{"compound": "ZrIrGe", "space_group": "P-6m2", "method": "DFT (r2SCAN)", "volume [Å³ per atom]": 16.8}
{"compound": "YCuIn5", "space_group": "P4/mmm", "method": "DFT-PBEsol", "volume [Å³ per atom]": 22.5}
{"compound": "Cu₅Au₃", "space_group": "Cmmm", "system": "at 12 GPa", "method": "DFT (r2SCAN)", "volume [Å³ per atom]": 13.0}
{"compound": "Ga2PN", "space_group": "P4/mmm", "system": "+2.4% biaxial strain in the (001) plane", "method": "LAK", "volume [Å³ per atom]": 14.1}
{"compound": "β-AuTi₃", "space_group": "Pm3̄n", "method": "PET-MAD-S 1.6 (machine-learned potential)", "volume [Å³ per atom]": 16.6, "expt.": "volume = 16.54 Å³/atom (diffraction)"}
{"compound": "Sr2Zn2In2Cd3Ga", "space_group": "C2", "method": "DFT (r2SCAN)", "volume [Å³ per atom]": 24.5}
{"compound": "GaAl₂B₂P₅", "space_group": "Cm", "system": "+4.5% uniaxial strain along [010]", "method": "DFT-PBEsol", "volume [Å³ per atom]": 16.9}
{"compound": "wurtzite cadmium oxide", "system": "+3% biaxial strain in the (10-10) plane", "method": "DFT (r2SCAN)", "volume [Å³ per atom]": 16.5, "expt.": "unstrained CdO (Fm-3m): volume = 12.95 Å³/atom (diffraction)"}
{"compound": "Ni₂CoLu₃", "space_group": "P4/mmm", "method": "DFT (r2SCAN)", "volume [Å³ per atom]": 17.6}
{"compound": "titanium nitride (TiN)", "space_group": "P6̄2m", "method": "SevenNet-0 (machine-learned potential)", "volume [Å³ per atom]": 10.5, "expt.": "TiN (Fm-3m): volume = 9.49 Å³/atom (diffraction)"}
{"compound": "VRu₄HfN₆", "space_group": "P3m1", "method": "N12", "volume [Å³ per atom]": 9.8}
{"compound": "InPtZr", "space_group": "P6₃/mmc", "method": "MS0", "volume [Å³ per atom]": 19.1}
{"compound": "WRh", "space_group": "Pmma", "system": "+1.2% biaxial strain in the (010) plane", "method": "DFT (r2SCAN)", "volume [Å³ per atom]": 14.9}
{"compound": "1T-hafnium disulfide", "space_group": "P3̄m1", "method": "r²SCAN+D3(BJ)", "volume [Å³ per atom]": 22.2}
{"compound": "TiW₃", "space_group": "Fm3̄m", "method": "EAM (force field)", "volume [Å³ per atom]": 16.3}
{"compound": "AuCa₂Sr", "space_group": "P4mm", "method": "BLYP", "volume [Å³ per atom]": 35.7}